Computed values

| Formula | Space group | experimental value | Method | Result |
|---|---|---|---|---|
| CeRhAs | Pnma | - | DFT (PBEsol) | spin moment at the Ce site 0.00 μ_B |
| hexagonal dicerium trioxide | - | - | BEEF-vdW | spin moment at the Ce site 0.90 μ_B |
| CeIn3 | Pm-3m | ordered moment = 0.6 μB (for Ce, neutron scattering) | SCAN | spin moment at the Ce site 0.96 μ_B |
| CeSn3 | Pm-3m | - | DFT (PBE) | spin moment at the Ce site 0.69 μ_B |
| MgCu2-type cerium dialuminide | - | ordered moment = 0.53 μB (for Ce) | optB86b-vdW | spin moment at the Ce site 0.76 μ_B |
| cerium hexaboride | Pm-3m | ordered moment = 0.7 μB (CaB6 type, for Ce, 1.3 K) | rVV10 | spin moment at the Ce site 0.00 μ_B |
| CeCoIn5 | P4/mmm | - | DFT (PBE) | spin moment at the Ce site 0.74 μ_B; spin moment at the Co site 0.02 μ_B |
| CeRu4P12 | Im-3 | - | vdW-DF3-opt2 | spin moment at the Ce site 0.00 μ_B |
| Ce3Al | P63/mmc | - | revTPSS | spin moment at the Ce site 0.24 μ_B |
| cerium tetraboride | P4/mbm | - | revTPSS | spin moment at the Ce site 0.00 μ_B |
| tetragonal cerium dicarbide | - | ordered moment = 1.74 μB (for Ce, 5 K, neutron powder diffraction) | SCAN | spin moment at the Ce site 0.67 μ_B |
| CeSi | Pnma | - | AM05 | spin moment at the Ce site 0.40 μ_B |